GGA-PBE predicts that ZrNbFe4 in P-3m1 has a magnetization M of 0.94 μ_B/atom.

LDA gives Sc2Se3 in R-3m a m_h* (harmonic average over directions) of 0.668 m₀, a modulus of rigidity (Hill average) of 23.31 GPa, an E_VRH of 58.32 GPa, an elastic tensor component C11 of 111.0 GPa and an elastic tensor component C12 of 27.04 GPa.

TPSS predicts that Zn4S2SeTe in Pmm2 (-2% biaxial strain in the (010) plane) has a calculated minimum direct band gap of 1.251 eV.

PBE+D4 gives Ga2AlAs3 in P3m1 (remark: without LO-TO splitting) an ω_max(Γ) of 372 cm^-1.

GW (G₀W₀@PBE) gives MgZnO2 in P3m1 (+1.2% uniaxial strain along [0001]) a calculated E_gap of 3.38 eV. When Mg0.5Zn0.5O (alloy) is measured, the band gap is 4.5 eV (film, metastable solid solution).

GGA-PBEsol predicts that Ti2Ru4IrAl3 in P4mm (-1.6% biaxial strain in the (001) plane) has a calculated E_gap of 0.00 eV.

EAM (force field) gives PtCu4Al2 in R3m (+1.6% uniaxial strain along [0001]) a total energy per atom referenced to zero strain of 1.391 meV per atom and an axial stress under uniaxial loading (tensile positive) of 2.017 GPa.

HSE06@PBE predicts that octalithium stannate in P63cm has a calculated minimum direct band gap of 4.065 eV.

PET-MAD-S 1.6 (machine-learned potential) gives gallium arsenide in P63/mmc a cell volume per atom of 19.2 Å³ per atom. When GaAs (F-43m) is measured, the volume is 22.59 Å³/atom (diffraction).

GGA-PBE predicts that Sn2GeSiO8 in Pmmm (+1.6% uniaxial strain along [100], other dimensions held) has a m_h* (harmonic average over directions) of 1.647 m₀, a total energy per atom referenced to zero strain of 3.241 meV per atom and an axial stress under uniaxial loading (tensile positive) of 6.356 GPa.

GGA-PBE gives NbGeO4 in Cmmm (remark: without LO-TO splitting) an ω_max(Γ) of 702 cm^-1.

PBE+SOC gives Pb2Si4C3Ge3 in P3m1 (on the lattice of Sn2Si4C3Ge3) a D(E) averaged from about 0.4 eV below to about 0.4 eV above E_F of 0.116 states/eV per atom.

AM05 gives alpha-cobalt (+1.6% biaxial strain in the (0001) plane) a calculated E_gap of 0.00 eV. Measurements on unstrained Co (P63/mmc) find a band gap of 0 eV (a metal, no gap).

GGA-PBEsol gives HfZr5N6 in P-6m2 (+2.25% shear strain between [0001] and [1-100]) an average nearest-neighbour interatomic distance of 2.249 angstrom, a minimum first-shell coordination distance d_min of Zr of 2.248 angstrom and a longest Zr bond length in the first coordination shell of 2.307 angstrom.

PET-MAD-S 1.6 (machine-learned potential) predicts that Ba4BiSb in I4mm (-2.4% biaxial strain in the (001) plane) has a cell volume per atom of 42.1 Å³ per atom.

GGA-PBEsol gives a sheet of Mn2VSbTe5 a D(E) averaged from about 0.2 eV below to about 0.2 eV above E_F of 0.642 states/eV per atom, a DOS spin polarization near E_F of 55.11 % and a highest spin moment of any atom of 4.048 μ_B.

LDA predicts that ordered Ga0.5Al0.5Sb in Ima2 has an effective mass of electrons of 0.04 m₀.

GGA-PBEsol gives ordered ZnSe0.25Te0.75 in P-4m2 a m_h* (harmonic average over directions) of 0.190 m₀, a modulus of rigidity (Hill average) of 24.77 GPa, an E_VRH of 64.38 GPa, an elastic tensor component C11 of 92.89 GPa and an elastic tensor component C12 of 25.79 GPa.

HSE06@PBE gives Sr2ZrSnO6 in P4/mcc a calculated E_gap of 4.90 eV.

LDA predicts that B2SbAs in P-4m2 has a modulus of rigidity (Hill average) of 103.0 GPa, an E_VRH of 239.6 GPa, an elastic tensor component C11 of 266.9 GPa, an elastic tensor component C12 of 21.20 GPa and an elastic tensor component C13 of 64.55 GPa.

GGA-PBE gives Ti2CoPtSi2 in P21/m (+3.6% uniaxial strain along [100], other dimensions held) a D(E) averaged from about 0.4 eV below to about 0.4 eV above E_F of 0.663 states/eV per atom.

GGA-PBE predicts that AsAl2BN4 in Pm (+0.75% biaxial strain in the (001) plane) has a cell length a of 5.227 angstrom, a b-axis length of 2.906 angstrom, a cell parameter along the c axis of 5.197 angstrom, a density ρ of 4.117 g/cc, an average nearest-neighbour interatomic distance of 1.769 angstrom and a minimum first-shell coordination distance d_min of N of 1.523 angstrom.

r²SCAN gives HfZrSi2O8 in P2 a cell volume per atom of 11.1 Å³ per atom.

GGA-PBEsol gives a sheet of ordered SnS0.5Se1.5 (remark: doubtful) a CBM depth below vacuum of 5.35 eV.

r²SCAN predicts that potassium indium diphosphate in C2 (remark: doubtful: it includes the strain energy of another functional's geometry) has an E_form of -2.24 eV per atom.

HSE gives a sheet of ordered SnS1.5Se0.5 a calculated E_gap of 1.90 eV.

LDA predicts that CdSnGa4O8 in F-43m has a calculated minimum direct band gap of 1.481 eV.

GGA-PBE predicts that LaLuAl2O6 in I-42m has a cell length a of 5.305 angstrom, a cell parameter along the c axis of 7.581 angstrom, a density ρ of 7.221 g/cc and an average nearest-neighbour interatomic distance of 2.007 angstrom.

GGA-PBEsol gives ordered Sn0.5Si0.5O2 in F-43m a modulus of rigidity (Hill average) of 22.69 GPa, an E_VRH of 63.66 GPa, an elastic tensor component C11 of 124.3 GPa, an elastic tensor component C12 of 101.9 GPa and an elastic tensor component C44 of 36.27 GPa.

PET-OMAD-S (machine-learned potential) gives GePt3S4 in Pmmm a bulk modulus of 85 GPa.

HSE06@PBE gives a sheet of WSe2 (on the lattice of WS2) an E_vac − E_VBM of 5.16 eV.

r²SCAN gives YLuTa2O8 in C2 (-2.4% biaxial strain in the (001) plane) a cell length a of 6.800 angstrom, a b-axis length of 10.65 angstrom, a cell parameter along the c axis of 5.058 angstrom, a density ρ of 8.854 g/cc, an average nearest-neighbour interatomic distance of 1.961 angstrom and a minimum first-shell coordination distance d_min of Y of 2.259 angstrom.